Simulation summary

With DD-RSH-CAM, we obtain for 2H-AlCuO2 (P6_3/mmc, no. 194) (pressure: 4 GPa) a theoretical smallest direct gap of 5.040 eV.
Calculations on MgCaSe2 (Cmcm, no. 63) (cell parameters taken from CaMgS2) with DD-RSH-CAM yield a theoretical smallest direct gap of 3.735 eV.
Calculations on Bi4SnS7 (P-3m1, no. 164) with HSE06 yield a theoretical smallest direct gap of 1.092 eV.
Calculations on chalcostibite CuSbS2 with TPSSh yield a theoretical smallest direct gap of 1.513 eV. Experimentally, it has a smallest direct gap of 1.6 eV (300 K, optical absorption).
With HSE06, we obtain for SnBr2 (C2/m, no. 12) (pressure: 6 GPa) a theoretical smallest direct gap of 2.163 eV. Experiment gives SnBr2 (Pnma) at ambient pressure a band gap of 3.5 eV (single crystal, 300 K, optical absorption).
Calculations on ZnBeGe2As4 (I-4, no. 82) with MN12-SX yield a theoretical smallest direct gap of 1.226 eV.
With r²SCAN, we obtain for Al2GaIn2As5 (I-4m2, no. 119) a theoretical smallest direct gap of 0.992 eV.
With TASK, we obtain for pyrochlore Ti2Lu2O7 (Fd-3m, no. 227) (pressure: 1.5 GPa) a theoretical smallest direct gap of 3.585 eV.
With HSE06, we obtain for AlAgSiSe4 (I-4, no. 82) (uniaxial strain ε = -1% along [001]) a theoretical smallest direct gap of 3.236 eV.
Calculations on SnPbSeTe (Amm2, no. 38) (+1% isotropic strain within the (010) plane) with HSE12s yield a theoretical smallest direct gap of 0.758 eV.
Calculations on ZnMg2BN3 (P6_3/mmc, no. 194) with HSE06 yield a theoretical smallest direct gap of 2.082 eV.
Calculations on BVO4 (I-4) with HSEsol yield a theoretical smallest direct gap of 4.683 eV.
Calculations on In2S3 (C2/m) (+3% biaxial strain in the (001) plane) with CAM-B3LYP+SOC yield a theoretical smallest direct gap of 4.386 eV. As measured, unstrained In2S3 (β, I41/amd) has a smallest direct gap of 2.03 eV (300 K, optical).
With B1WC, we obtain for ZrTiPt2Si2 (P-4m2) (-2.4% biaxial strain in the (100) plane, other dimensions held) a theoretical smallest direct gap of 2.021 eV.
Calculations on Li4K2PSb (Pmm2, no. 25) with r²SCAN yield a theoretical smallest direct gap of 1.186 eV.
Calculations on Zn2MgSe3 (P-3m1, no. 164) with HSE06 yield a theoretical smallest direct gap of 1.356 eV.
Calculations on half-Heusler NbRuSb (F-43m) (-3.6% biaxial strain in the (001) plane, other dimensions held) with HSE06 yield a theoretical smallest direct gap of 2.172 eV.
With HSE06, we obtain for Ba3NP (P6_3/mmc, no. 194) a theoretical smallest direct gap of 1.552 eV.
Calculations on PNS (I212121) with LDA yield a theoretical smallest direct gap of 2.372 eV.
Calculations on GaHg2AgSe4 (I-42m, no. 121) with HSE06 yield a theoretical smallest direct gap of 0.583 eV.
Calculations on RhSbSe (P2_13, no. 198) with PBEsol yield a theoretical smallest direct gap of 0.996 eV.
Calculations on HgMgLi2F6 (R3, no. 146) (uniaxial strain ε = +1% along [0001]) with M06-2X yield a theoretical smallest direct gap of 8.660 eV.
Calculations on Al2GaIn2P5 (I-4m2, no. 119) ([110]–[001] shear strain: +2.25%) with PBEsol yield a theoretical smallest direct gap of 1.379 eV.
With vdW-DF2, we obtain for Na2SrSbH (P4/mmm) (on the lattice of Na2CaSbH) a theoretical smallest direct gap of 1.249 eV.